Simulation summary

DFT (r2SCAN) gives Ta(Pb) in orthorhombic lead dioxide (space group Pnma) (1 in 8) an a-axis lattice constant of 7.978 Å, a lattice constant b of 3.572 Å, a lattice parameter c of 5.653 Å, a mean dopant-site bond length (CN = 7) of 2.096 Å and a change in average atomic volume of 0.071 %. DFT-PBEsol gives CrNiGe (space group Cmcm) an a-axis lattice constant of 4.077 Å, a lattice constant b of 6.981 Å and a lattice parameter c of 5.130 Å. r2SCAN+D3(BJ) gives Nb(Si) in CdI2-type silicon disulfide (11.1% Nb) an a-axis lattice constant of 3.315 Å, a lattice parameter c of 5.848 Å, a mean dopant-site bond length (CN = 6) of 2.452 Å and a change in average atomic volume of 2.435 %. DFT (r2SCAN) gives trigonal Y3RhPd2Sn3 (space group P31m) (remark: doubtful: the k-mesh, or the interpolation on it, may be too coarse) an a-axis lattice constant of 7.649 Å and a lattice parameter c of 3.798 Å. DFT-PBEsol gives a (001) slab of Mg2Pd4Sn3 (about 9 Å thick ({0001} on the underlying hexagonal axes)) an a-axis lattice constant of 4.549 Å, a lattice constant b of 7.855 Å, an avg. NN distance r_NN of 2.742 Å and an out-of-plane distance between the outermost atoms of 7.419 Å. hybrid DFT (HSE06) gives Te(Se) in α-BiSeO3Cl (1 in 4) an a-axis lattice constant of 6.760 Å, a lattice constant b of 8.013 Å, a lattice parameter c of 8.723 Å, a mean dopant-site bond length (CN = 3) of 1.875 Å and a change in average atomic volume of 0.922 %. r2SCAN+D3(BJ) gives P(Se) (site 2 of 3) in trigonal TaWSSe3 (space group P-3m1) (1 in 18) an a-axis lattice constant of 3.336 Å, a lattice parameter c of 25.67 Å, a mean dopant-site bond length (CN = 3) of 2.425 Å and a change in average atomic volume of -0.240 %. Experimentally, LuAuSi (P-6m2) has a = 4.267 Å (single crystal, single-crystal diffractometry). DFT (r2SCAN) predicts that hexagonal LuAuSi (space group P-6m2) has an a-axis lattice constant of 4.281 Å, a lattice parameter c of 7.184 Å, a mass density of 11.65 g/cm³, an avg. NN distance r_NN of 2.653 Å and a shortest interatomic distance of 2.521 Å. Experiment gives WAs2 (C2/m) a = 9.085, b = 3.318, c = 7.69 Å (powder, X-ray diffraction, on the paper's own axes). DFT (r2SCAN) predicts that monoclinic tungsten diarsenide (space group C2/m) has an a-axis lattice constant of 9.075 Å, a lattice constant b of 3.349 Å and a lattice parameter c of 7.710 Å. DFT (r2SCAN) predicts that monoclinic YNi3 (space group C2/m) has an a-axis lattice constant of 8.541 Å, a lattice constant b of 4.930 Å and a lattice parameter c of 8.534 Å. DFT (r2SCAN) gives Se(Mo) in wolframite-type nickel molybdate (1 in 4) (remark: not the ground state) an a-axis lattice constant of 4.549 Å, a lattice constant b of 5.598 Å, a lattice parameter c of 4.839 Å, a mean dopant-site bond length (CN = 6) of 1.839 Å and a change in average atomic volume of -2.069 %. DFT (r2SCAN) gives Pd substituting for Rh (11-fold site) in TiRh5As (space group P4/mmm) (1 in 20) an a-axis lattice constant of 3.898 Å, a lattice parameter c of 6.761 Å, a mean dopant-site bond length (CN = 11) of 2.727 Å and a change in average atomic volume of 0.297 %. DFT (r2SCAN) gives As substituting for Se (site 3 of 4) in Cd2HgSe2Te (space group Cm) (1 in 12) an a-axis lattice constant of 16.46 Å, a lattice constant b of 4.449 Å, a lattice parameter c of 10.55 Å, a mean dopant-site bond length (CN = 4) of 2.582 Å and a change in average atomic volume of -0.268 %. DFT (r2SCAN) predicts that Ta substituting for Nb in NbCoAl (space group I4mm) (1 in 9) has an a-axis lattice constant of 2.898 Å, a lattice parameter c of 10.15 Å, a mean dopant-site bond length (CN = 14) of 2.865 Å and a change in average atomic volume of -0.095 %. DFT (r2SCAN) predicts that Sb(Bi) in cubic BaInBi4 (space group F-43m) (25% Sb) (remark: doubtful: the cells may differ in a second way, such as a distortion that only some of them made, so their differences needn't come from the stated change) has an a-axis lattice constant of 9.396 Å, a mean dopant-site bond length (CN = 6) of 3.275 Å and a change in average atomic volume of -1.940 %. DFT (r2SCAN) predicts that Ba(Sr) in tetragonal Sr2Au3Zn4Sn (space group P-4m2) (25% Ba) has an a-axis lattice constant of 4.469 Å, a lattice parameter c of 11.04 Å, a mean dopant-site bond length (CN = 16) of 3.522 Å and a change in average atomic volume of 1.670 %.